First-principles data

Calculations on hexagonal Na$_{2}$O$_{2}$ [P$\bar{6}$2m, #189] with B3LYP yield a calculated band-gap energy of 4.17 eV. With r²SCAN, corrected for spin-orbit coupling, we obtain for Tl2Te3 [Cc] a calculated band-gap energy of 0.46 eV. Measurements on Tl2Te3 (C2/c) find a band gap of 0.7 eV. With HSE06 hybrid DFT, we obtain for tetragonal RbSn$_{2}$Br$_{5}$ [I4/mcm, #140] a calculated band-gap energy of 3.14 eV. Measurements on it find a band gap of 3.08 eV (powder, diffuse reflectance). Calculations on pyrite-type NiS2 [Pa-3] with OFR2 yield a calculated band-gap energy of 0.00 eV. Experiment gives it a band gap of 0.27 eV. With r²SCAN+D4, we obtain for monoclinic H$_{4}$B$_{2}$O$_{4}$ [P2$_{1}$/c, #14] a calculated band-gap energy of 5.19 eV. Calculations on chalcopyrite MnGeAs$_{2}$ with MS2 yield a calculated band-gap energy of 1.01 eV. With CAM-B3LYP, we obtain for Tl4CdI6 [P4/mnc] (on the r2SCAN+rVV10 structure) a calculated band-gap energy of 5.11 eV. In experiments on it, the optical gap is 2.8 eV (at an unstated temperature). With B3LYP, we obtain for NbS2Cl2 [C2/m] (remark: it relaxed far from the starting structure) a calculated band-gap energy of 3.08 eV. When NbS2Cl2 (C2/m) is measured, the band gap is 1.89 eV (single crystal, 298 K, indirect, optical absorption). Calculations on γ-Ag$_{2}$WO$_{4}$ with r²SCANh yield a calculated band-gap energy of 3.03 eV. Experiment gives it a band gap of 3.21 eV (powder, diffuse reflectance). With PBE0, we obtain for tetragonal Ru$_{2}$Ge$_{3}$ a calculated band-gap energy of 1.41 eV. Measurements on it find a band gap of 0.34 eV (tetragonal high-temperature phase, high-temperature phase, gap derived from resistivity, resistivity vs temperature). Calculations on TlSe-type TlInTe$_{2}$ (cell and ions relaxed in r2SCAN+rVV10) with r²SCANh yield a calculated band-gap energy of 1.12 eV. When it is measured, the band gap is 0.86 eV (indirect). Calculations on Ba2BiInS5 [Cmc21] (on the r2SCAN+rVV10 structure) with PBE0 yield a calculated band-gap energy of 2.93 eV. In experiments on it, the optical gap is 1.55 eV (powder, 298 K, diffuse reflectance). With DFT-LDA, we obtain for rock-salt KCl [Fm-3m] a calculated band-gap energy of 5.11 eV. When it is measured, the band gap is 8.5 eV (NaCl structure, approximate value). Calculations on orthorhombic SrZrO$_{3}$ [Pnma, #62] with vdW-DF2 yield a calculated band-gap energy of 3.71 eV. With vdW-DF3-opt2, we obtain for B1 SrO a calculated band-gap energy of 3.26 eV. Experiment gives it a band gap of 5.8 eV. With r²SCAN0, we obtain for szomolnokite (FeSO$_{4}$·H$_{2}$O) a calculated band-gap energy of 5.74 eV. With an optimally tuned hybrid with spin-orbit coupling, we obtain for trigonal CaI$_{2}$ [P$\bar{3}$m1, #164] (cell and ions relaxed in r2SCAN+rVV10) a calculated band-gap energy of 5.75 eV. Measurements on CaI2 (P-3m1) find a band gap of 6.0 eV. With G0W0@r²SCAN, we obtain for double perovskite Ba$_{2}$MgWO$_{6}$ [Fm$\bar{3}$m, #225] (r2SCAN-optimized structure) a calculated band-gap energy of 4.78 eV. Calculations on Pb3BiV3O12 [Cc] with LAK yield a calculated band-gap energy of 3.07 eV. Calculations on orthorhombic Ag$_{2}$PdO$_{2}$ [Immm, #71] (r2SCAN-optimized structure) with G0W0@r²SCAN yield a calculated band-gap energy of 0.90 eV. Calculations on BaHgSe2 [Pmc21] (on the r2SCAN+rVV10 structure) with DD-r²SCANH with spin-orbit coupling yield a calculated band-gap energy of 1.73 eV. In the lab, BaHgSe2 (Pmc21) shows a band gap of 1.56 eV (optical diffuse reflectance spectroscopy). Calculations on triclinic KAg$_{2}$SbS$_{3}$ [P$\bar{1}$, #2] with r²SCAN, corrected for spin-orbit coupling yield a calculated band-gap energy of 1.98 eV. Calculations on Ba2SmInSe5 [Cmc21] (on the r2SCAN+rVV10 structure) with r²SCAN0 (remark: 4f levels left out) yield a calculated band-gap energy of 2.88 eV. Calculations on tetragonal LaCuOS [P4/nmm, #129] (r2SCAN-optimized structure) with CAM-B3LYP yield a calculated band-gap energy of 5.81 eV. Measurements on LaCuOS (P4/nmm) find an optical gap of 3.1 eV (reflectivity). With G0W0@HSE06, we obtain for alpha-InCl [P2$_{1}$3, #198] (cell and ions relaxed in r2SCAN+rVV10) a calculated band-gap energy of 3.37 eV. Calculations on chalcopyrite-type ZnGeP$_{2}$ (r2SCAN-optimized structure) with HLE17 yield a calculated band-gap energy of 1.67 eV. In experiments on it, the band gap is 2.2 eV (chalcopyrite, 0 K, direct). With r²SCAN+D3, we obtain for BaSn2S5 [Pccn] a calculated band-gap energy of 2.01 eV. Measurements on BaSn2S5 (orthorhombic) find a band gap of 2.35 eV (single crystal, approximate value). Calculations on monoclinic Ba$_{3}$Ta$_{2}$Se$_{9}$ [P2$_{1}$/c, #14] with B3LYP (remark: it relaxed far from the starting structure) yield a calculated band-gap energy of 2.87 eV. When it is measured, the band gap is 1.6 eV (monoclinic Ba3TM2Se9 type, powder, 298 K, UV-vis diffuse reflectance). Calculations on rhombohedral CsYTe$_{3}$O$_{8}$ [R$\bar{3}$, #148] (r2SCAN-optimized structure) with PBE0 yield a calculated band-gap energy of 5.40 eV. Calculations on cotunnite (PbCl$_{2}$) (cell and ions relaxed in r2SCAN+rVV10) with HSE06 hybrid DFT yield a calculated band-gap energy of 4.82 eV. When it is measured, the band gap is 4.88 eV (orthorhombic, 298 K). With PBE0, we obtain for α-NbO$_{2}$ [I4$_{1}$/a, #88] a calculated band-gap energy of 2.20 eV. Experiment gives NbO2 (I41/a) a band gap of 0.88 eV. With G0W0@r²SCAN, plus r²SCAN's shift by spin-orbit coupling, we obtain for ferroelectric Sn$_{2}$P$_{2}$S$_{6}$ (r2SCAN-optimized structure) a calculated band-gap energy of 3.22 eV.